Simulation summary

r²SCAN gives Mg2ZnO3 (space group P-3m1) a depth of the self-trapped hole's level of 1.48 eV and a hole self-trapping energy of 0.51 eV.

r2SCANh predicts that Ag2SiO3 (space group P212121) has a volume of 13.4 Å³/atom. Measurements on Ag2SiO3 (P212121) find a volume of 13.35 Å³/atom (diffraction).